Compound	Space group	System	Method	Calculated band gap [eV]	expt.
6H-CdI2	P-3m1	+3% biaxial strain in the (0001) plane, other dimensions held	r2SCAN+rVV10	2.59	unstrained CdI2 (phase not stated): band gap = 3.48 eV
MgZnGaAl3O8	No. 160	under biaxial strain of +1.6% in the (0001) plane	HSE06@PBE	5.54	-
InGa3O6	No. 146	under biaxial strain of +3% in the (0001) plane	GW (G₀W₀@PBE)	3.37	In0.5Ga1.5O3 (alloy, monoclinic beta-Ga2O3 type (dominant), C2/m): band gap = 4.55 eV (film)
CuGaAsBr	No. 24	under +3.38% shear between [100] and [010]	HSE06 hybrid DFT	0.90	-
Ruddlesden–Popper Sr3Ti2O7	No. 139	under biaxial strain of +1% in the (001) plane	DFT (PBE)	1.85	unstrained Sr3Ti2O7 (I4/mmm): band gap = 3.44 eV (powder, 295 K, diffuse reflectance)
AgNO3	No. 161	-	LAK	1.92	-
CdSnO2	P4mm	-	r2SCAN+rVV10	0.58	-
HfGeO4	No. 115	-	GW (G₀W₀@PBE)	2.46	-